Calculated properties

| Crystal | Symmetry | Case | Method | Result | expt. |
|---|---|---|---|---|---|
| ordered Ge0.25Si0.75 | #8 | (001)-plane biaxial strain: -3% | PBEsol | ⟨σ∥⟩ (tension positive) -6.798 GPa | - |
| In3Ga2AlSb6 | #21 | - | PET-OMAD-S (machine-learned potential) | mean atomic volume 31.6 Å^3/atom | - |
| Pb2ZrTiO6 | R3m | - | SevenNet-l3i5 (machine-learned potential) | mean atomic volume 14.0 Å^3/atom | - |
| ordered InSb0.8As0.2 | #160 | +3% [0001] uniaxial strain | PET-OMat-S (machine-learned potential) | strain energy 6.327 meV per atom; axial stress under uniaxial loading (tensile positive) 1.939 GPa | - |
| hexagonal ZnSe | - | - | LDA | mean atomic volume 21.8 Å^3/atom | volume = 22.39 Å³/atom (diffraction) |
| ZrV2N3 | #139 | - | LDA | density of states N(E) averaged over approximately EF ± 0.2 eV 0.656 states/eV per atom | - |
| CdCr2S4 thiospinel | - | - | LDA | net magnetization 0.86 μ_B/atom | saturation moment per atom = 0.86 μB (spinel) |
| NaCuI2 | #166 | - | r2SCAN | density 5.060 g/cm³; mean nearest-neighbour (NN) spacing 2.974 Å; unit-cell parameter a 4.248 Å; unit cell dimension c 21.45 Å; ⟨d⟩ from the I site to its 6 NNs 3.040 Å | - |
| CuNi2O4 | #227 | - | RPBE | net magnetization 0.14 μ_B/atom | - |
| Li2ScTa | #25 | -0.75% [100] uniaxial strain | r2SCAN | mean magnitude of the group velocity on the Fermi surface 3.575 10⁵ m/s | - |
| Nb5MoN6 | #38 | - | PBE | formation energy from the elements -0.99 eV/atom | - |
| ordered Si0.125Ge0.875 | #25 | (100)-plane biaxial strain: +1% | CHGNet 0.3.0 (machine-learned potential) | mean atomic volume 23.5 Å^3/atom | - |